Computed values

PtZrHf2S8 (space group No. 2) / PBE+D3(BJ) / Zr–neighbour distance averaged over the 6 closest atoms 2.555 Å
(0 1 0)-oriented cotunnite-type calcium dihydride surface (space group No. 62), 7.1 Å thick / DFT-PBE / E_vac − E_CBM 1.14 eV
In (space group Im-3m) / DFT-PBE / average DOS within approximately ±0.4 eV of the Fermi level 0.496 states/eV per atom / intraband plasma frequency ωp (isotropic average) 9.893 eV / directionally averaged resistivity–mean free path product 7.516 10⁻¹⁶ Ω m²; vs experimental value: In (I4/mmm): plasma energy 10.9 eV (unrestricted Drude plus two-Lorentz fit)
SnCaRb2Cl5Br (space group No. 38) / DFT-PBEsol / Sn–neighbour distance averaged over the 6 closest atoms 2.785 Å
(1 1 0)-oriented B1 lead monotelluride surface, 11.5 Å thick / vdW-DF2 / E_vac − E_CBM 4.36 eV; vs experimental value: PbTe (cubic, Fm-3m): electron affinity 4.6 eV (298 K)
(0 1 0)-oriented SnPb2S3 surface (space group No. 11), 8.4 Å thick / TPSS (remark: doubtful: it includes the strain energy of another functional's geometry) / surface energy σ 0.20 J m⁻²
Al2Hf5C3 (space group No. 166), Ta substitutional on Hf (TaHf) (site 1 of 3), 6.67% Ta substitution / DFT-PBE / average DOS within approximately ±0.4 eV of the Fermi level 0.280 states/eV per atom
(0 1 0)-oriented Nb2Se3 surface (space group No. 11), 6.9 Å thick / DFT-PBEsol / WF 4.90 eV
ScCdInO4 (space group R3m), (11-20) surface, 5.2 Å film / DFT (LDA) / E_vac − E_CBM 4.56 eV
PtHfSi (space group No. 62), neutral Pt-site vacancy (VPt), 24-atom cell, chemical potentials of the pure elements / DFT-PBE / defect formation enthalpy ΔHf 2.92 eV
CoMnCaP2 (space group No. 119), neutral Mn-site vacancy (VMn), 25 atoms per supercell / MS2 / average DOS within approximately ±0.4 eV of the Fermi level 0.481 states/eV per atom
CdI2-type hafnium(IV) sulfide, nanosheet, layer count 2 / PBE0@PBE / calculated band-gap energy 2.71 eV; vs experimental value: bulk HfS2 (P-3m1): band gap 2.06 eV (20 K, transmittance and thermoreflectance)
TaPO5 (space group No. 129) / LAK (remark: doubtful) / harmonic mean of the directional hole effective masses 1.870 m_e
Al4TaTi (space group No. 38) / DFT-PBE / calculated band-gap energy 0.00 eV
Ga4Eu (space group No. 139) / DFT-PBEsol / calculated band-gap energy 0.00 eV
Rh (space group Fm-3m), (111) surface, 8.9 Å film / DFT-PBEsol (remark: doubtful: it includes the strain energy of another functional's geometry) / surface energy σ 2.44 J m⁻²